Calculated properties

formula; symmetry; case; theory; remark; result; experiment
In4N3Sb; #156; cell parameters taken from In4N3As; HSE; -; average DOS within approximately ±0.2 eV of the Fermi level 0.136 states/eV per atom; -
YV2Ge2; #139; -; GGA-PBEsol; -; "elastic stiffness coefficient c33 259.4 GPa; elastic stiffness coefficient c44 98.24 GPa; orientationally averaged unscreened plasma frequency 3.348 eV; free-carrier plasma energy in the ab plane 3.742 eV; product of resistivity and electron mean free path, averaged over directions 18.98 10⁻¹⁶ Ω m²; bulk resistivity × MFP, basal plane 15.48 10⁻¹⁶ Ω m²"; -
In4HgSeTe2; #10; under 4 GPa pressure; r²SCAN; without LO-TO splitting; highest optical phonon frequency at Γ 144 cm-1; -
3R-molybdenum ditelluride; -; under 1.5 GPa pressure; HSE; -; computed E_g 1.11 eV; MoTe2 (2H, P63/mmc) at ambient pressure: band gap = 1.0 eV (indirect, bulk)
bismuth oxysulfide; #58; under 16 GPa pressure; r²SCAN; -; mean atomic volume 15.6 Å3/atom; -
CuGeSb; #198; -; PBEsol+D3(BJ); -; mean atomic volume 18.2 Å3/atom; -
Sc2GeSe4; #227; -; GGA-PBEsol; -; "harmonic average of the effective mass of holes over crystal directions 0.331 m0; G_Hill 10.15 GPa; E_VRH 28.69 GPa; elastic stiffness coefficient c11 68.40 GPa; elastic stiffness coefficient c12 48.23 GPa"; -
LiAg3O2; #224; -; MS-PBEl; -; ΔE_f -0.11 eV per atom; -
BaVAsO6; #149; -; GGA-PBEsol; -; "elastic stiffness coefficient c13 56.33 GPa; elastic stiffness coefficient c33 128.5 GPa; elastic stiffness coefficient c44 36.99 GPa; ν_H 0.330; longitudinal sound velocity v_l (polycrystalline) 5.769 km s⁻¹; transverse sound velocity v_t of the polycrystalline aggregate 2.907 km s⁻¹"; -
HgIn2Te4; P-42m; -; HSE; -; mean atomic volume 36.2 Å3/atom; HgIn2Te4 (I-4): volume = 33.81 Å³/atom (diffraction)
Cu2GaBTe4; #82; uniaxial strain ∥ [100]: +0.5%; SevenNet-l3i5+D3(BJ) (machine-learned potential); -; "E_strain 0.056 meV/atom; σ (uniaxial, tension positive) 0.183 GPa"; -
In7Zn2; #162; -; MS-PBEl; doubtful; average DOS within approximately ±0.2 eV of the Fermi level 0.337 states/eV per atom; -
calcium stannate; #63; -; r²SCAN; -; "G_Hill 79.01 GPa; E_VRH 201.6 GPa; ν_H 0.276; longitudinal sound velocity v_l (polycrystalline) 6.750 km s⁻¹; transverse sound velocity v_t of the polycrystalline aggregate 3.756 km s⁻¹"; "CaSnO3 (Pnma): shear modulus = 88 GPa (powder, ultrasonic interferometry); CaSnO3 (orthorhombic, Pnma): longitudinal speed of sound = 6.97 km/s (polycrystal); CaSnO3 (perovskite structure, Pnma): transverse speed of sound = 3.87 km/s (polycrystal)"
ZrCoNiSi2; #119; uniaxial strain ∥ [001]: -2%; HSE; -; wavenumber of the lowest-lying optical phonon at the Brillouin zone centre (negative if imaginary) 166.2 cm-1; -
LiCo2Ge; #225; -; PET-OMAD-S (machine-learned potential); -; "G_Hill 99.07 GPa; E_VRH 247.6 GPa; elastic stiffness coefficient c11 259.2 GPa; elastic stiffness coefficient c12 117.6 GPa; elastic stiffness coefficient c44 124.1 GPa; ν_H 0.250"; -
CaHfP; #129; -; r²SCAN; -; "phonon-limited basal-plane resistivity at 300 K 13.96 μΩ-cm; phonon-limited resistivity along the c axis at 300 K 149.3 μΩ-cm; electron-phonon coupling constant λ 0.185; electron mean free path λ (300 K) 16.89 nm"; -
GaSBr; Pmn21; -; DFT-LDA; -; wavenumber of the lowest-lying optical phonon at the Brillouin zone centre (negative if imaginary) 41.84 cm-1; -
CsGeF3; #161; -; r²SCAN; -; harmonic average of the effective mass of holes over crystal directions 1.407 m0; -
α-tin monosulfide; #62; under 1.5 GPa pressure; DFT-LDA; -; mean atomic volume 22.0 Å3/atom; SnS (Pnma) at ambient pressure: volume = 24.31 Å³/atom (diffraction)
MnZnSe2; P-4m2; -; SCAN+rVV10; not the ground state; "harmonic average of the effective mass of holes over crystal directions 0.389 m0; maximum local spin moment 4.350 Bohr magnetons"; -
zinc silicon nitride; #166; uniaxial strain ∥ [0001]: +1.5%; DD-r2SCANH; -; computed E_g 3.97 eV; -
Ti4GaSn; #187; -; LAK; -; computed E_g 0.00 eV; -
C15 TiCr2; -; [001], [110] shear strain component = +1.12%; GGA-PBEsol; -; computed E_g 0.00 eV; -
Ba2Au; #38; -; LAK; doubtful: it includes the strain energy of another functional's geometry; ΔE_f -0.59 eV per atom; -